DFT results

| Compound | Symmetry | Case | Theory | Remark | Result | observed |
|---|---|---|---|---|---|---|
| Bi2TeI | R-3m | As atom occupying a Te lattice site, 1 of 8 replaced | r2SCAN+D3(BJ) | doubtful | substitution energy 0.63 eV | - |
| CdZnO2 | P3m1 | (11-20) surface, 16.8 Å film | SevenNet-0 (machine-learned potential) | - | surface energy 0.53 J/m2 | - |
| Y3BiO4Se2 | Amm2 | - | DFT (PBEsol) | - | static permittivity 35.7 | - |
| orthorhombic RuB2 | - | (100) face, film thickness 5.7 Å | rVV10 | doubtful: it includes the strain energy of another functional's geometry | surface energy 2.71 J/m2 | - |
| TaNbAl6 | Cmmm | neutral antisite Nb on the Ta sublattice, relative to the pure elements, supercell of 32 atoms | DFT-LDA | doubtful: it includes the strain energy of another functional's geometry | defect formation energy -0.45 eV | - |
| BaSr2Ti3O9 | P-3m1 | - | MACE-MPA-0 (machine-learned potential) | - | energy of formation -3.27 eV/atom | - |
| VW3Ge2Si6 | C2/m | - | DFT (PBEsol) | - | lattice constant a 7.900 Å; lattice constant b 4.545 Å; lattice constant c 9.068 Å | - |
| GaAl3As4 | Cc | - | r2SCAN meta-GGA | doubtful | mean electron mass 0.35 m_e | - |
| Mo2CrN3 | P-6m2 | Sb atom occupying a Mo lattice site, 12.5% Sb-doped | r2SCAN meta-GGA | - | density of states within about 0.4 eV of the Fermi level 0.643 states/eV per atom | - |
| Mg3Cd3S5Se | P3m1 | - | DFT (PBE) | - | lattice constant a 4.158 Å; lattice constant c 20.19 Å | - |
| In2Ga3As5 | C2 | (100) surface, 18.5 Å film | PBE+D3 | - | electron affinity 3.72 eV | - |
| NbVMo2S8 | P-6m2 | - | r2SCAN meta-GGA | - | density of states within about 0.4 eV of the Fermi level 0.282 states/eV per atom; spin polarisation near the Fermi level -7.54 %; largest spin moment on one atom 0.992 μB | - |
| HgCdSeTe | R3m | (11-20) face, film thickness 6.8 Å | PBE+D3 | doubtful: it includes the strain energy of another functional's geometry | surface energy 0.39 J/m2 | - |
| Li2CdSiGe2 | R3m | (11-20) face, film thickness 4.3 Å | DFT (PBE) | - | electron affinity 3.45 eV | - |
| MgCdSn2O6 | R3 | In atom occupying a Sn lattice site (site 2 of 2), 12.5% In-doped | RPBE | doubtful | net spin moment of the cell 1 μB; largest spin moment on one atom 0.085 μB | - |
| Ir3Co3Al2 | P-6m2 | - | MACE-MPA-0 (machine-learned potential) | - | bulk modulus 215 GPa | - |
| NbPO5 | P4/nmm | - | DFT (PBEsol) | - | theoretical smallest direct gap 3.590 eV | - |
| InGaSSe | P3m1 | two-dimensional structure, layer count 4 | DFT-LDA | - | theoretical band gap 0.57 eV | - |
| Sn3Si5C4Ge4 | P3m1 | neutral C vacancy (site 1 of 4), relative to the pure elements, supercell of 48 atoms | DFT (PBEsol) | - | defect formation energy -0.02 eV | - |
| WC-type VN | - | (11-20) face, film thickness 9.5 Å | DFT (PBEsol) | - | mean distance to the nearest neighbour 1.988 Å; distance between the film's outermost nuclei 7.931 Å; shortest distance between two atoms 1.889 Å | - |
| beta-Si3N4 | - | Sb atom occupying a Si lattice site, 1 of 12 replaced | DFT (PBE) | - | lattice constant a 7.791 Å; lattice constant c 2.986 Å; mean distance from the doped site to its 4 nearest neighbours 2.051 Å; change in volume per atom 4.598 % | - |
| Li2N2S3O3 | C2 | - | DFT-LDA | - | mean distance from O to its nearest neighbour 1.263 Å; mean distance from S to its nearest neighbour 1.663 Å | - |
| Ga2AlP3 | Cm | Se atom occupying a P lattice site (next to 1 Al and 3 Ga), 1 of 15 replaced | DFT (PBE) | - | substitution energy 0.77 eV | - |
| Ba2SrCo3O6 | C2 | - | r2SCAN meta-GGA | doubtful: it includes the strain energy of another functional's geometry | energy of formation -1.93 eV/atom | - |
| Fe2Co3 | I4/mmm | (001) face, film thickness 14.2 Å | DFT (PBE) | - | surface energy 2.34 J/m2 | - |
| alpha-LiAlSi2O6 | - | - | rigid-ion Morse (force field) | - | volume 9.8 Å³/atom | volume 9.72 Å³/atom (diffraction) |
| Se2S | C2 | - | r2SCAN+rVV10 | - | theoretical band gap 1.17 eV | - |
| ScMnNi2P2 | Pmc21 | (010) surface, 13.7 Å film | DFT (PBE) | - | work function 2.72 eV | - |
| K2ZrO3 | Pnma | neutral interstitial O, relative to the pure elements, supercell of 24 atoms | SevenNet-l3i5 (machine-learned potential) | doubtful | defect formation energy 0.21 eV | - |
| K2AgBi | Cmcm | - | PET-OMat-S (machine-learned potential) | - | bulk modulus 15 GPa | - |
| WTiNbVO8 | Pm | - | DFT (PBE) | - | density of states within about 0.4 eV of the Fermi level 0.451 states/eV per atom; spin polarisation near the Fermi level 37.38 %; largest spin moment on one atom 1.764 μB | - |
| Al6As5P | P31m | - | DFT (PBE) | - | hole mass (harmonic mean over directions) 0.300 m_e; shear modulus (Hill average) 39.68 GPa; Young's modulus (Hill average) 100.0 GPa; highest zone-centre vibration of the computed cell 396.1 cm⁻¹; energy of mixing from AlP and AlAs in the P63mc structure 2.244 meV/atom | - |